First-principles data

| compound | symmetry | system | method | volume [Å³/atom] | expt. |
|---|---|---|---|---|---|
| orthorhombic Hf2NbAlC4 | Pmmm, orthorhombic | - | LDA | 11.2 | - |
| rhombohedral In4AlAs3Sb2 | R3m, rhombohedral | -1.5% biaxial strain in the (0001) plane | PBEsol | 29.0 | - |
| tetragonal PdPtNi2GeSi | P4mm, tetragonal | - | PBEsol | 12.9 | - |
| Sc2InN | R-3m | - | PBEsol | 16.7 | - |
| hexagonal LiSr2AgAs2 | P-6m2, hexagonal | - | r2SCAN | 24.4 | - |
| tetragonal Hf2Ta2C3 | I4/mmm, tetragonal | - | r2SCAN | 13.2 | - |
| CaSnSeTe | Pmm2 | - | SevenNet-0 (machine-learned potential) | 31.2 | - |
| hexagonal HfTiCSb | P-6m2, hexagonal | - | r2SCAN | 16.1 | - |
| monoclinic MgIn2GeN4 | Pm, monoclinic | - | LDA | 13.6 | - |
| tetragonal InGaAl2P4 | P-42m, tetragonal | +0.8% uniaxial strain along [001] | GFN1-xTB (tight binding) | 22.7 | - |
| tetragonal HfCuGa2 | P4/mmm, tetragonal | - | PET-OMAD-S (machine-learned potential) | 15.4 | - |
| rhombohedral TiSnPtS6 | R3, rhombohedral | at 4 GPa | rev-vdW-DF2 | 19.1 | - |
| MgCdSe2 | P-4m2 | - | PET-OMAD-S+D3(BJ) (machine-learned potential) | 26.3 | - |
| trigonal Cd2Pb2SeTe3 | P3m1, trigonal | - | r2SCAN | 39.0 | - |
| rhombohedral Be2Zn3SSe4 | R3m, rhombohedral | at 4 GPa | r²SCAN0 | 18.9 | - |
| CaCrF6 | R-3m | - | r2SCAN | 11.5 | CaCrF6 (R-3): volume = 14.54 Å³/atom (diffraction) |